Calculated properties

DFT-HSE06 predicts that Mg2Al2SbN5 (space group P21) has a calculated least direct gap of 3.57 eV.

DFT-r2SCAN gives CoCa<sub>2</sub>O<sub>4</sub> (space group I4/mmm) a volume of 11.2 Å³/atom.

DFT-r2SCAN gives LaMnAl (space group Imma) a formation energy of -0.31 eV/atom.

r2SCAN+rVV10 predicts that MoRbI<sub>4</sub> (space group P2<sub>1</sub>/m) has a calculated band gap of 1.76 eV.

DFT-r2SCAN predicts that Na<sub>2</sub>NiSO<sub>4</sub>F<sub>2</sub> (space group C2/m) has a largest atomic moment of 1.69 μB, a magnetisation of 0.00 T and a lead of parallel spins over the best other order of -9 meV per magnetic atom.

DFT-r2SCAN predicts that SnBaAg<sub>2</sub>Te<sub>4</sub> (space group I222) has a volume of 34.7 Å³/atom.

DFT-r2SCAN predicts that RuOF3 (space group P42/mnm) has a volume of 13.1 Å³/atom.

DFT-PBE predicts that norsethite barium magnesium carbonate (space group R-3m) has a volume of 12.6 Å³/atom. As measured, BaMg(CO3)2 (R-3m) has a volume of 12.21 Å³/atom (diffraction).

DFT-r2SCAN predicts that PtNi<sub>4</sub>Mn (space group Amm2) has a density of 11.28 g/cm³, an energy above competing phases of 48 meV/atom, a cohesive energy of 4.79 eV/atom and a states at Fermi level of 0.66 per eV per atom.

r2SCAN+rVV10 gives MgH4TeO6 (space group P1) a volume of 8.5 Å³/atom.

DFT-PBE gives sulvanite-type Cu3NbS4 (space group P-43m) a shear modulus of 25 GPa and a Young's modulus of 62 GPa.

DFT-r2SCAN predicts that zinc metaborate (space group I-4) has a net magnetic moment of 0.00 μB/atom.

DFT-r2SCAN predicts that CuNi2O6Te (space group P1) has a density of 6.45 g/cm³, an energy above competing phases of 36 meV/atom and a cohesive energy of 4.29 eV/atom.

r2SCAN+rVV10 predicts that Cs4Ra2SnAs4 (space group Cc) has a net magnetic moment of 0.00 μB/atom.

DFT-r2SCAN gives KBiP2S6 (space group P21) a density of 3.32 g/cm³, an energy above competing phases of -17 meV/atom and a cohesive energy of 3.39 eV/atom.

DFT-HSE06 gives ZnAg<sub>2</sub>Te<sub>2</sub> (space group P4<sub>2</sub>/nmc) a calculated band gap of 0.31 eV.

DFT-r2SCAN predicts that Co<sub>2</sub>Ce<sub>10</sub>Si<sub>5</sub> (space group I422) has a volume of 24.2 Å³/atom.

r2SCAN+rVV10 gives SrRbAs (space group P4/nmm) a net magnetic moment of 0.00 μB/atom.

DFT-r2SCAN predicts that RbPt4Tl (space group Cmmm) has a net magnetic moment of 0.00 μB/atom.

DFT-PBE gives AcCs<sub>3</sub>Cl<sub>6</sub> (space group P2<sub>1</sub>/c) a net magnetic moment of 0.00 μB/atom.

DFT-r2SCAN gives K4ZnS3 (space group Cm) a density of 2.16 g/cm³.

DFT-PBE gives Rh<sub>6</sub>SrAs<sub>4</sub> (space group P-6m2) a bulk modulus of 165 GPa.

r2SCAN+U gives Cs3VBr2Cl3 (space group Cmcm) a formation energy of -1.94 eV/atom.

DFT-PBE gives CoMo<sub>5</sub>B<sub>4</sub> (space group P4/m) a density of 8.84 g/cm³, an energy above competing phases of 55 meV/atom, a cohesive energy of 6.56 eV/atom and a states at Fermi level of 0.62 per eV per atom.

DFT-PBE gives Rb<sub>2</sub>CuCl<sub>4</sub> (rubidium tetrachlorocuprate) (space group Cmce) a density of 2.95 g/cm³, an energy above competing phases of 7 meV/atom and a cohesive energy of 2.93 eV/atom.

DFT-PBE predicts that V<sub>3</sub>P (space group Pm-3n) has a density of 6.18 g/cm³, an energy above competing phases of 27 meV/atom, a cohesive energy of 5.56 eV/atom and a states at Fermi level of 0.47 per eV per atom.

r2SCAN+rVV10 gives CaLiC<sub>2</sub>N (space group Pnma) a density of 2.25 g/cm³ and a cohesive energy of 5.36 eV/atom.

r2SCAN+rVV10 gives VN<sub>4</sub>Br<sub>2</sub> (space group I4/mmm) a volume of 18.4 Å³/atom.

r2SCAN+rVV10 gives Ba<sub>3</sub>PN (space group Pm-3m) a volume of 30.6 Å³/atom.

PBEsol+DMFT at 600 K, paramagnetic predicts that MnGeO3 (space group P21/c) (double counting: following, kelvin: 600) has a gap of the paramagnet by DMFT of 3.1 eV, a paramagnet's largest lasting local moment along one axis by DMFT of 4.8 μB and a largest instantaneous local moment along one axis by DMFT of 4.85 μB.

DFT-PBE gives Li5AlS4 (space group P21/m) a density of 1.87 g/cm³, an energy above competing phases of 8 meV/atom and a cohesive energy of 3.70 eV/atom.

r2SCAN+rVV10 predicts that InBiPbTe<sub>4</sub> (space group P3m1) has a volume of 35.6 Å³/atom.